{"formula": "hexagonal Fe3Sn", "xc": "r²SCAN", "magnetic moment per atom [Bohr magnetons per atom]": 1.96, "observed": "net moment = 1.7 μB/atom (at 2 K, by SQUID magnetometry, on a single crystal)"}
{"formula": "Rb2TaNbO6", "sg": "Pm", "xc": "MACE-MPA-0 (machine-learned potential)", "remark": "doubtful: it relaxed to a cell whose proportions differ from the given one's by over 8%", "volume [Å³/atom]": 14.4}
{"formula": "SnZrGe2Si2N8", "sg": "Pm", "xc": "PBE", "a [Å]": 8.267, "b [Å]": 3.149, "c lattice constant [Å]": 8.305, "ρ [g/cm³]": 4.628, "⟨d_NN⟩ [Å]": 1.830, "β (conventional cell) [deg]": 119.7}
{"formula": "MnSb2F12", "case": "sheet", "xc": "PBEsol", "IP [eV]": 7.87}
{"formula": "Sb4Se3S3", "case": "freestanding sheet", "xc": "HSE06@PBE", "calculated smallest valence-to-conduction band gap at the same k-point [eV]": 1.917}
{"formula": "rutile SnO2", "sg": "P42/mnm", "xc": "MACE-MPA-0 (machine-learned potential)", "Voigt–Reuss–Hill shear modulus [GPa]": 84.54, "E_Hill [GPa]": 218.2, "c11 [GPa]": 218.8, "c12 [GPa]": 139.3, "c13 [GPa]": 130.1, "c33 [GPa]": 355.1, "observed": "shear modulus = 101.7 GPa, Young's modulus = 263 GPa (298 K), C11 = 261.7 GPa (single crystal), C12 = 177.2 GPa (cassiterite (rutile structure), 298 K), C13 = 155.5 GPa (cassiterite (rutile structure), 298 K), C33 = 449.6 GPa (single crystal)"}
{"formula": "CoNiAl2", "sg": "Fm-3m", "xc": "PBE", "c12 [GPa]": 137.6, "c44 [GPa]": 127.6, "largest single-site spin moment (m_max) [μB]": 0.617, "Poisson's ratio (Hill)": 0.294, "polycrystalline longitudinal sound velocity [km s⁻¹]": 6.661, "speed of sound (shear waves, polycrystal) [km s⁻¹]": 3.599}
{"formula": "MgCdZn4O6", "sg": "R3", "xc": "LDA", "volume [Å³/atom]": 12.1}
{"formula": "LaPt5", "sg": "P6/mmm", "case": "+1.5% isotropic strain within the (0001) plane", "xc": "SevenNet-l3i5 (machine-learned potential)", "E_strain [meV per atom]": 6.820, "mean in-plane stress σ_∥ (positive = tensile) [GPa]": 3.685}
{"formula": "TiSnS4", "case": "sheet, -1.5% uniaxial strain along a shortest lattice vector", "xc": "revPBE", "density of electronic states g(E) within roughly 0.2 eV on either side of the Fermi level [states/eV per atom]": 0.121}
{"formula": "WMo7N8", "sg": "P2/m", "case": "+3% uniaxial strain parallel to [100]", "xc": "r²SCAN", "density of electronic states g(E) within roughly 0.4 eV on either side of the Fermi level [states/eV per atom]": 0.395}
{"formula": "LiAuSb", "sg": "P42/mmc", "xc": "PBE", "density of electronic states g(E) within roughly 0.4 eV on either side of the Fermi level [states/eV per atom]": 0.378}
{"formula": "In5P4As", "sg": "Imm2", "xc": "PET-MAD-S 1.6 (machine-learned potential)", "volume [Å³/atom]": 26.2}
{"formula": "cuprite (Cu2O)", "case": "-1.2% isotropic strain within the (001) plane", "xc": "PBEsol", "ρ [g/cm³]": 6.315, "⟨d_NN⟩ [Å]": 1.829, "min. Cu–1NN distance [Å]": 1.829, "maximum distance from Cu to its first-shell neighbors [Å]": 1.829, "observed": "unstrained Cu2O (Pn-3m): density = 6.14 g/cm³ (298 K)"}
{"formula": "MnFePt2Ni4", "sg": "C2/m", "case": "+2.25% uniaxial strain parallel to [001]", "xc": "PBE", "density of electronic states g(E) within roughly 0.2 eV on either side of the Fermi level [states/eV per atom]": 0.709, "spin polarisation of the electronic states near the Fermi level [%]": -42.41, "largest single-site spin moment (m_max) [μB]": 3.425, "E_strain [meV per atom]": 4.582, "uniaxial stress (tension positive) [GPa]": 5.198}
{"formula": "Cs2In2Br3Cl3", "sg": "Fmm2", "xc": "PBEsol", "calculated smallest valence-to-conduction band gap at the same k-point [eV]": 1.500}
{"formula": "PtCu2Al2", "sg": "R3m", "xc": "EAM (force field)", "remark": "doubtful: it relaxed to a cell whose proportions differ from the given one's by over 8%; without LO-TO splitting", "highest-frequency Γ mode without LO–TO splitting [1/cm]": 283}
{"formula": "Ta2WCN2", "sg": "Pm", "case": "+2.4% isotropic strain within the (010) plane", "xc": "PBE", "volume [Å³/atom]": 11.9}
{"formula": "Ba3ZrHf2O9", "sg": "P4/mmm", "xc": "LDA", "remark": "without LO-TO splitting", "highest-frequency Γ mode without LO–TO splitting [1/cm]": 758}
{"formula": "HfCrTiN3", "sg": "Imm2", "xc": "PBEsol", "density of electronic states g(E) within roughly 0.2 eV on either side of the Fermi level [states/eV per atom]": 0.353, "spin polarisation of the electronic states near the Fermi level [%]": -18.79, "largest single-site spin moment (m_max) [μB]": 2.177}
{"formula": "SnGe2N4", "sg": "Imma", "case": "-2% isotropic strain within the (001) plane", "xc": "LDA", "electron effective mass [m_0]": 0.18}
{"formula": "MnPtPd2Ni4", "sg": "Pmmm", "xc": "MACE-MPA-0 (machine-learned potential)", "heat of formation [eV/atom]": -0.07}
{"formula": "IrFe2Ni", "sg": "P3m1", "xc": "MACE-MPA-0 (machine-learned potential)", "remark": "without LO-TO splitting", "highest-frequency Γ mode without LO–TO splitting [1/cm]": 254}
{"formula": "Ag3Au3Sn2", "sg": "R-3m", "xc": "r²SCAN", "heat of formation [eV/atom]": 0.03}